Calculated properties

MoGaO4 (molybdenum gallium oxide) [I41md], neutral H in an interstitial position, 36-atom cell by r2SCAN+D3(BJ) => net spin moment of the cell 7 μB, largest spin moment on one atom 1.019 μB
A15 AuTa3, Ta-site La, 1 in 24 by DFT-LDA => density of states within about 0.4 eV of the Fermi level 1.024 states/eV per atom
CdZn5Te6 [P3m1], neutral Zn vacancy (site 5 of 5), 36-atom cell, from the pure elements by r2SCAN+SOC (remark: doubtful: it includes the strain energy of another functional's geometry) => defect formation energy 2.39 eV
Cd3SnSe4 (cadmium tin selenide) [I-42m], (100) surface, 6.2 Å film by r2SCAN meta-GGA => electron affinity 4.95 eV
Y5S6 (yttrium sulfide) [C2/m] by r2SCAN meta-GGA => density of states within about 0.4 eV of the Fermi level 0.349 states/eV per atom
InFeF3 (indium iron fluoride) [Pm-3m], In-site Pb, 1 in 8 by r2SCAN-L => spin polarisation near the Fermi level -99.79 %, net spin moment of the cell 31 μB, largest spin moment on one atom 3.588 μB
CaSc2In9 [P4/mmm], neutral In vacancy (site 2 of 4), 24-atom cell by DFT (PBEsol) (remark: doubtful) => density of states within about 0.4 eV of the Fermi level 0.500 states/eV per atom
Cs4ZnAs2 (cesium zinc arsenide) [R-3m], (11-20) surface, 6.2 Å film by PET-OMat-S (machine-learned potential) => surface energy 0.13 J/m2
AlGaNP [P-4m2], N-site O, 1 in 8 by r2SCAN+rVV10 => substitution energy -1.78 eV
intermetallic Ir4Al, (100)-oriented film, about 9 Å thick ({310} on the underlying cubic axes), with Co for the outermost Ir by BEEF-vdW => work function 4.79 eV
Zr2TiNbN4 [P4mm], O substituting for N (next to 4 Nb, 1 Ti and 1 Zr), 1 in 16 by r2SCAN meta-GGA => substitution energy -1.09 eV
intermetallic Rh3CuGa4 [I4/mmm] by MACE-MPA-0 (machine-learned potential) (remark: doubtful: it relaxed to a cell whose proportions differ from the given one's by over 8%) => bulk modulus 157 GPa
NiSbAs [Pmn21], (110) surface, 8.9 Å film by HSE06 hybrid DFT => density of states within about 0.2 eV of the Fermi level 0.143 states/eV per atom
α-silver aluminate by HSE06 hybrid DFT => theoretical widest gap near the Fermi level 2.841 eV, theoretical gap between filled and empty levels 2.841 eV; vs experiment: band gap = 3.2 eV (3-layer polytype, powder, diffuse reflectance)
CsCl-type neptunium arsenide by OFR2 => density of states within about 0.4 eV of the Fermi level 1.813 states/eV per atom, spin polarisation near the Fermi level 89.69 %, largest spin moment on one atom 3.824 μB; vs experiment: NpAs (NaCl type, Fm-3m): ordered moment = 2.5 μB (for Np)
Bi3SeS3 [P21/m], (010) surface, 5.7 Å film by r2SCAN meta-GGA => surface energy 0.32 J/m2